Q: What does DFT (r2SCAN) give for triclinic Sn3Ba8GeP8 (No. 1) (-2.4% biaxial strain in the (001) plane)?
A: The hole mass (harmonic mean over directions) is 0.612 m_e, the energy relative to the unstrained cell is 9.690 meV/atom and the mean in-plane stress, positive in tension is -2.050 GPa.

Task: estimate the TM result for tetragonal HgCdSe2 (No. 123) (at 1 GPa).
Answer: density of states within about 0.4 eV of the Fermi level 0.388 states/eV per atom

Task: estimate the SCAN result for V2PdCu (P4/mmm).
Answer: formation energy -0.11 eV per atom

Q: What does DFT-PBEsol give for trigonal MnZnF6 (No. 149) (remark: without LO-TO splitting)?
A: The highest zone-center phonon is 606 cm⁻¹.

Task: estimate the DFT-PBEsol result for Y2C3 (I-43d) (+2.4% uniaxial strain along [001], other dimensions held).
Answer: calculated band gap 0.00 eV
In experiments on unstrained Y2C3 (Pu2C3 type, I-43d), the band gap is 0 eV (a metal, no gap).

Task: estimate the WC result for trigonal LuLaGeN2O2 (No. 156).
Answer: calculated band gap 1.37 eV

Task: estimate the rSCAN result for orthorhombic AgCNS (No. 58) (+2% uniaxial strain along [001]).
Answer: hole mass (harmonic mean over directions) 0.960 m_e

Q: What does PET-MAD-S 1.6 (machine-learned potential) give for WPd2Au (R-3m)?
A: The volume is 15.8 Å³ per atom.

Task: estimate the PBEsol+SOC result for BaPd4O8 (R-3m) (remark: doubtful: a missing or small moment may come from starting with too little spin, or none).
Answer: density of states within about 0.4 eV of the Fermi level 0.826 states/eV per atom

Q: What does r2SCAN+SOC give for Ti3Mo5 (P4/mmm) (-1.2% biaxial strain in the (110) plane)?
A: The volume is 15.5 Å³ per atom.

Task: estimate the DFT-PBEsol result for cubic CoFeTaTi (No. 216) (-3% biaxial strain in the (001) plane).
Answer: orbital moment of the most magnetic element 0.048 μB, energy relative to the unstrained cell 19.96 meV/atom and mean in-plane stress, positive in tension -4.019 GPa

Task: estimate the DFT (LDA) result for cubic Al (No. 223).
Answer: volume 16.0 Å³ per atom
Experiment gives Al (Fm-3m) a volume of 16.41 Å³/atom (diffraction).

Q: What does rev-vdW-DF2 give for tetragonal PtIr (No. 141) (remark: doubtful: it includes the strain energy of another functional's geometry)?
A: The formation energy is 0.07 eV per atom.

Q: What does DFT-PBEsol give for monoclinic VI3 (No. 12)?
A: The largest spin moment on one atom is 1.915 μB.

Q: What does r2SCAN+D3(BJ)-ATM give for Cs2CaZn2S4 (C2/m) (+2% uniaxial strain along [010])?
A: The volume is 26.5 Å³ per atom.

Q: What does DFT (LDA) give for monoclinic SrGe2I6 (No. 12) (+2% biaxial strain in the (001) plane)?
A: The energy relative to the unstrained cell is 2.666 meV/atom and the mean in-plane stress, positive in tension is 0.575 GPa.